Computed values

At the r2SCAN meta-GGA level, ZnSiN2 (R3m) shows a volume per atom of 10 A^3/atom. At the LAK level, RuV₂Ti (No. 216) (under 9 GPa) shows a volume per atom of 14 A^3/atom. According to DFT-LDA, PdPtSn2S8 (P-1) has a volume per atom of 20 A^3/atom. According to r2SCAN meta-GGA, Ca2Pd3Si (R-3m) (+2% biaxial strain in the (11-20) plane) has a volume per atom of 19 A^3/atom. At the r2SCAN meta-GGA level, MgHfIrTl (F-43m) shows a volume per atom of 18 A^3/atom. At the r2SCAN meta-GGA level, Al₂Pt₄ScY (No. 187) shows a volume per atom of 18 A^3/atom. At the MACE-MPA-0+D3(BJ) (machine-learned potential) level, MgSiPSb (No. 24) shows a volume per atom of 24 A^3/atom. According to HSE03, InZnZrHf (No. 99) has a volume per atom of 20 A^3/atom. At the AM05 level, SnCdAg₂S₂Se₂ (No. 5) shows a volume per atom of 26 A^3/atom. At the SevenNet-l3i5 (machine-learned potential) level, Sc₅LaO₉ (No. 8) (uniaxially strained by -1.6% along [010]) shows a volume per atom of 12 A^3/atom. According to DFT-LDA, CdMgSi₂P₄ (No. 82) (+1.2% (001) biaxial strain) has a volume per atom of 21 A^3/atom. At the r²SCANh level, vacancy-ordered double perovskite TiCs₂Br₆ shows a volume per atom of 35 A^3/atom. According to r2SCAN meta-GGA, CaMg₃O₄ (No. 47) has a volume per atom of 11 A^3/atom. In experiments on unstrained ZnS (10-layer polytype, P63mc), the volume is 19.76 Å³/atom (diffraction). At the Stillinger-Weber (force field) level, 10H-ZnS (P63mc) (-2.4% biaxial strain in the (0001) plane) shows a volume per atom of 19 A^3/atom. Measurements on BiAgS2 (P-3m1) find a volume of 22.79 Å³/atom (diffraction). At the r²SCAN+SOC level, BiAgS₂ (No. 115) shows a volume per atom of 28 A^3/atom. According to r2SCAN meta-GGA, TaCu (P4/nmm) has a volume per atom of 15 A^3/atom. At the MACE-MPA-0 (machine-learned potential) level, Ti₂Na₂RbCsO₆ (No. 38) (uniaxially strained by +2.4% along [100]) shows a volume per atom of 16 A^3/atom. According to r²SCAN+SOC, SnCuLu (No. 186) has a volume per atom of 20 A^3/atom. At the BLYP level, ZnMg₃Na₂Rb₂As₄ (No. 42) shows a volume per atom of 29 A^3/atom. According to vdW-DF3-opt1, ZrNiGe2 (P4/nmm) has a volume per atom of 16 A^3/atom. According to PET-MAD-S 1.6 (machine-learned potential), Cu₄Cd₂S₃Se₃ (No. 156) has a volume per atom of 21 A^3/atom. According to r²SCAN-L, Ta₂TiSi₂C₅ (No. 156) has a volume per atom of 12 A^3/atom. At the r2SCAN meta-GGA level, In₄Se₅S (No. 6) shows a volume per atom of 27 A^3/atom. At the DFT (PBEsol) level, Au₂Hf (No. 139) shows a volume per atom of 18 A^3/atom. Experiment gives CaTe (Fm-3m) a volume of 31.93 Å³/atom (diffraction). At the TM level, CaTe (No. 216) shows a volume per atom of 44 A^3/atom. At the SevenNet-0 (machine-learned potential) level, PtRuMoTi (No. 40) shows a volume per atom of 15 A^3/atom. At the r2SCAN meta-GGA level, ScBa₂O₃Cl (No. 129) shows a volume per atom of 19 A^3/atom. At the HSEsol+SOC level, InAu₂Ba (No. 166) shows a volume per atom of 27 A^3/atom. At the DFT-LDA level, BaSrZn3O5 (Amm2) shows a volume per atom of 14 A^3/atom. According to r2SCAN meta-GGA, ZnCd₂Se₂Te (No. 156) has a volume per atom of 29 A^3/atom. At the SCAN+rVV10 level, V₄CoTiHf₂Ge₄ (No. 38) shows a volume per atom of 15 A^3/atom. At the WC level, Tl₂CsI₃ (No. 164) shows a volume per atom of 45 A^3/atom.